Simulation summary

cubic niobium(IV) carbide; r2SCAN+rVV10; K0: 317 GPa; vs experimental value: bulk modulus 300 GPa (ultrasonic)
rock-salt LaP in Fm-3m; revPBE; volume per atom: 28.2 Å3/atom; vs experimental value: volume 27.34 Å³/atom (diffraction)
wurtzite CdSe in P63mc; r2SCAN (remark: the highest of several in any direction); LO phonon frequency at Γ: 203 cm⁻¹; vs experimental value: zone-centre LO phonon 210 cm⁻¹ (bulk, Raman)
Li2In2GeSe6 in Cc; PBE; unit-cell edge length a: 12.971 Å; length of lattice vector b: 7.616 Å; cell parameter along the c axis: 12.906 Å; lattice parameter β: 109.87 deg; vs experimental value: a = 12.723, b = 7.453, c = 12.67 Å (single crystal, 296 K, single-crystal diffraction, on the paper's own axes)
KEuPSe4 in P2_1/m; r2SCAN; energy of cohesion: 3.52 eV atom⁻¹
ScNi2 in Fd-3m; HSE06+D3; enthalpy of formation: -0.49 eV atom⁻¹; vs experimental value: formation enthalpy -129 kJ/mol (give or take 0.024, by direct synthesis calorimetry)
CeOs4P12 in Im-3; BLYP; unit-cell edge length a: 8.270 Å; vs experimental value: a = 8.063 Å (filled skutterudite, LaFe4P12 type)
dysprosium ferrite orthoferrite; HSE06; unit-cell edge length a: 5.582 Å; length of lattice vector b: 7.606 Å; cell parameter along the c axis: 5.268 Å; vs experimental value: a = 5.304, b = 5.598, c = 7.624 Å (orthorhombic perovskite, powder, 300 K, Pbnm setting, x-ray diffraction, on the paper's own axes)
bismuth selenide iodide in Pnma, lattice parameters and atomic positions from r2SCAN+rVV10; evGW0; computed minimum direct band gap: 2.44 eV; vs experimental value: BiSeI (Pnma): smallest direct gap 1.39 eV (film, room-temperature photoluminescence peak)
aluminum triiodide in P2_1/c; revTPSS (remark: it relaxed far from the starting structure); volume per atom: 67.0 Å3/atom; vs experimental value: volume 41.17 Å³/atom (diffraction)
titanium(III) oxide chloride in Pmmn; revPBE (remark: it relaxed far from the starting structure; in its own antiferromagnetic order); magnetic moment: 0.00 μB/atom
potassium triniobate in Cmcm; HSE06; volume per atom: 15.2 Å3/atom; vs experimental value: volume 14.91 Å³/atom (diffraction)
zinc cobaltite in Fd-3m; LAK; unit-cell edge length a: 8.158 Å; vs experimental value: a = 8.047 Å (spinel)
Bi12TiO20 in I23, on the r2SCAN structure; CAM-B3LYP; computed minimum direct band gap: 6.80 eV
half-Heusler titanium cobalt antimonide; revTPSS; spin magnetic moment of Ti: 0.00 Bohr magnetons; spin magnetic moment of Co: 0.00 Bohr magnetons
perovskite potassium magnesium trifluoride in Pm-3m; PBEsol, Reuss's bound at 300 K, on the crystal relaxed again in that; K0: 66 GPa; vs experimental value: bulk modulus 75.6 GPa (perovskite, single crystal, 298 K, adiabatic, ultrasonic pulse)
pyrite-type osmium diselenide; rev-vdW-DF2; enthalpy of formation: -0.19 eV atom⁻¹; vs experimental value: formation enthalpy -120.1 kJ/mol (cubic, 298 K)
Li2PbGeS4 in I-42m; PBE0; enthalpy of formation: -0.91 eV atom⁻¹
Ba3Bi2TeO9 in P-3c1, r2SCAN-optimized structure; DD-RSH-CAM with spin-orbit coupling; computed minimum direct band gap: 3.04 eV
tetragonal CsPb2Br5, lattice parameters and atomic positions from r2SCAN+rVV10; QSGW; computed E_gap: 5.73 eV; vs experimental value: optical gap 3.4 eV (tetragonal layered, single crystal, UV-vis absorption)
diaspore (aluminum oxide hydroxide); HSE06; K0: 155 GPa; vs experimental value: bulk modulus 145.3 GPa (ultrasonics by Haussühl)
C14 TiCr2 in P63/mmc; r2SCAN; energy of cohesion: 3.78 eV atom⁻¹
uranium trisilicide in Pm-3m; BEEF-vdW; unit-cell edge length a: 4.023 Å; vs experimental value: a = 4.034 Å (L12 type)
cubic Laves phase lanthanum dialuminide; vdW-DF-cx; effective isotropic shear modulus μ: 47.6 GPa; isotropic modulus of elasticity E: 117 GPa; aggregate Poisson's ratio: 0.228; single-crystal elastic constant C11: 147 GPa; single-crystal elastic constant C12: 34.0 GPa; single-crystal elastic constant C13: 34.0 GPa; vs experimental value: C11 144 GPa